First-principles data

[DFT (PBE)] beta-GaSe: mean atomic volume = 28.7 Å^3/atom; vs lab value: volume = 24.24 Å³/atom (diffraction)
[r2SCAN+U+V] Cs2KNiF6 (space group I4/mmm, no. 139), element: Ni: average linear-response Hubbard U (r2SCAN) = 6.54 eV, r2SCAN linear-response inter-site V averaged over the ligands = 1.88 eV
[DFT (r2SCAN)] ordered Na0.5Li0.5GaTe2 (space group I-4, no. 82): mean atomic volume = 32.4 Å^3/atom
[r2SCAN+rVV10] SnGe5Te3 (space group P3m1, no. 156): formation energy from the elements = 0.01 eV per atom